First-principles data

| Compound | Space group | Functional | Remark | net magnetic moment μ [Bohr magnetons per atom] | lab value |
|---|---|---|---|---|---|
| kalininite (Cr2ZnS4) | - | rVV10 | in its own antiferromagnetic order | 0.0 | saturation moment per atom = 0.8571 μB (single crystal, in a saturating field, 1.5 K, pulsed-field magnetisation) |
| Co2Na7O6 | C2/c | HSE06+D3 | - | 0.1 | - |
| Pt | - | vdW-DF-cx | - | 0.0 | - |
| C40 VSi2 | P6422 | B3LYP | - | 0.1 | - |
| MnV2O4 | Fd-3m | SCAN | - | 0.4 | saturation moment per atom = 0.3 μB (spinel, 4.2 K) |
| CuAl2-type FeGe2 | - | r2SCANh | in its own antiferromagnetic order | 0.0 | - |
| rutile MnF2 | P4_2/mnm | HSE06+D3 | D3 may have made this false; in its own antiferromagnetic order | 0.0 | - |
| L12 Al3U | - | r2SCAN-L | in its own antiferromagnetic order | 0.0 | - |
| FeSi2 | Cmce | PBE0 | - | 0.0 | - |
| V5Ge3 | I4/mcm | LAK | in its own antiferromagnetic order | 0.0 | - |
| magnetoplumbite (Fe12PbO19) | - | r2SCANh | - | 0.6 | saturation moment per atom = 0.613 μB (magnetoplumbite, low temperature) |
| rhombohedral CrBr3 | - | PBEsol | - | 0.8 | saturation moment per atom = 0.7125 μB (single crystal, 2 K, magnetometry) |
| PrNi5 | P6/mmm | revPBE | 4f moments left out | 0.3 | - |
| hcp Co | - | RPBE | - | 1.6 | saturation moment per atom = 1.73 μB (bulk value) |
| Co3CeB2 | P6/mmm | PBE0 | - | 0.0 | - |
| tetragonal Mo5Si3 | I4/mcm | vdW-DF2 | - | 0.0 | - |
| SnVRh2 | I4/mmm | r2SCAN | in its own antiferromagnetic order | 0.0 | - |
| cubic Laves phase Cr2Nb | - | BLYP | - | 0.0 | - |
| NiBaF4 | Cmc2_1 | revPBE | in its own antiferromagnetic order | 0.0 | - |
| Mn2Al3Si3O11(OH)3 | P21/m | vdW-DF-cx | in its own antiferromagnetic order | 0.0 | - |
| covellite CuS | P63/mmc | vdW-DF2 | - | 0.0 | - |
| B20 MnSi | P213 | r2SCAN | - | 1.0 | saturation moment per atom = 0.2 μB (magnetization measurement) |
| L21 SnMnCo2 | - | PBE | - | 1.3 | saturation moment per atom = 1.27 μB (saturation magnetisation) |
| NaCl-type CeN | - | revPBE | - | 0.2 | - |